First-principles data

Crystal & Symmetry & System & Method & Remark & Calculated electronic band gap [eV] & experimental value \\
\hline
GaAl2N2As & P3m1 & +0.75% biaxial strain in the (10-10) plane & HSE06 & - & 0.0 & - \\
Pt3Si & No. 12 & +0.75% biaxial strain in the (001) plane & PBEsol & - & 0.0 & - \\
trimanganese silicide & No. 194 & - & HISS & not the ground state & 0.0 & Mn3Si (Fm-3m): band gap 0 eV (metallic, no gap) \\
Al3Sr3Si2SbO14 & No. 150 & -0.75% biaxial strain in the (0001) plane & rSCAN & - & 4.9 & - \\
GeP2O6F2 & P-3 & on the lattice of SnP2O6F2 & PBEsol+D3 & - & 4.6 & - \\
Nb3S4Se2 & No. 156 & on the lattice of Re3S4Se2 & HSE06+D3(BJ) & - & 0.0 & - \\
LiNi5 & R32 & spins alternating (10-10) planes & PBEsol & - & 0.0 & - \\
Sc2AsBi & No. 123 & - & HSE06 & - & 0.0 & - \\
B2 MoTa & - & - & GW (G0W0@PBEsol) & - & 0.0 & - \\
Li4Ge2S5O & No. 8 & - & HSE06 & - & 1.6 & - \\
Ni5CoO8 & No. 216 & -2% biaxial strain in the (111) plane & HSE06 & doubtful & 0.0 & - \\
full-Heusler Fe2TiSi & - & on the lattice of TiFe2Ge & r2SCAN & - & 0.7 & Fe2TiSi (full Heusler L2_1, Fm-3m): band gap 0.4 eV (film, 300 K, optical absorption) \\
chalcopyrite copper aluminum diselenide & - & +1% uniaxial strain along [001] & r2SCAN0 & doubtful: the differences between the cells may be largely numerical noise or rounding & 3.3 & unstrained CuAlSe2 (chalcopyrite, I-42d): band gap 2.67 eV \\
ZrTi2Se5Te & No. 156 & +3% biaxial strain in the (0001) plane & r2SCAN+rVV10 & - & 0.0 & - \\
HgPd4O8 & No. 166 & on the lattice of Pd4ZnO8 & LDA & - & 0.0 & - \\
C7H5NS5 & No. 2 & - & r2SCAN+D3(BJ) & doubtful: the cells may differ in a second way, such as a distortion that only some of them made, so their differences needn't come from the stated change & 1.2 & - \\
VSn2Se4Te2 & No. 156 & - & r2SCAN+D3(BJ) & - & 0.0 & - \\
LaSrAsSe & No. 10 & - & HSE06 & - & 0.4 & - \\
Zr4Pt2NiPd & Pm & - & rev-vdW-DF2 & - & 0.0 & - \\
lutetium niobate & No. 141 & - & DD-r2SCANH & - & 6.6 & - \\
PbGe2Cl6 & No. 12 & - & PBE0 & - & 4.4 & - \\
HgAu2SiS3Se & No. 8 & - & HSE06 & doubtful: it relaxed to a cell whose proportions differ from the given one's by over 8% & 1.6 & - \\
Co5Ni2Si2Ge2 & P3m1 & - & r2SCAN & - & 0.0 & - \\
CoRuTi2Sb2 & No. 160 & - & PBEsol+DMFT & - & 0.0 & - \\